{"formula": "Pd3Ni2", "sg": "C2/c", "case": "(001) face, 8.6 Å slab", "xc": "DFT (r2SCAN)", "work function φ [eV]": 4.78}
{"formula": "WMoS4", "sg": "Cmm2", "xc": "HSEsol", "theoretical smallest direct gap [eV]": 2.174, "expt.": "WMoS4 (alloy, P63/mmc): smallest direct gap = 1.85 eV (photoluminescence)"}
{"formula": "Mg2Y3Au3Zn", "sg": "Amm2", "case": "(010) face, 19.5 Å slab", "xc": "DFT (r2SCAN)", "density of states N(E) averaged over approximately EF ± 0.2 eV [states/eV per atom]": 0.786}
{"formula": "Nb8SnAu3C4", "sg": "Imm2", "xc": "DFT (r2SCAN)", "theoretical energy gap [eV]": 0.00}
{"formula": "Hf2ZrNbS8", "sg": "Pm", "case": "neutral S interstitial, 24-atom cell, from the pure elements", "xc": "r2SCAN+D3(BJ)", "E_form [eV]": 1.06}
{"formula": "Sr3YPd8", "sg": "Cm", "case": "neutral vacancy on the Pd sublattice (V(Pd)) (site 1 of 4), cell size N_atoms = 36", "xc": "DFT (r2SCAN)", "avg. 1NN radial relaxation around the defect (+ outward, − inward) [angstrom]": -0.005, "largest displacement of a host atom [angstrom]": 0.285}
{"formula": "V3B2", "sg": "P4/mbm", "case": "(100) face, 5.7 Å slab", "xc": "DFT (r2SCAN)", "surface energy per unit area [J m-2]": 4.14}
{"formula": "LaCu2GaSn", "sg": "P4/nmm", "case": "neutral Cu on the La site (Cu(La)), cell size N_atoms = 30", "xc": "DFT-PBEsol", "density of states N(E) averaged over approximately EF ± 0.4 eV [states/eV per atom]": 0.451}
{"formula": "V4NiGa", "sg": "Cmmm", "case": "(010) face, 6.2 Å slab", "xc": "SevenNet-0 (machine-learned potential)", "surface energy per unit area [J m-2]": 3.30}
{"formula": "silver aluminium telluride (AgAlTe2)", "sg": "Pmn2_1", "xc": "hybrid DFT (HSE06)", "formation energy from the elements [eV per atom]": -0.41}
{"formula": "YCuOSe", "sg": "P4/nmm", "case": "(100) face, 5.8 Å slab", "xc": "HISS", "VBM depth below vacuum [eV]": 4.11}
{"formula": "Hf3Rh3Ni2B", "sg": "P-62m", "case": "neutral Rh on the Hf site (Rh(Hf)), 27-atom simulation cell, with respect to the elemental phases", "xc": "DFT (r2SCAN)", "E_form [eV]": 1.65}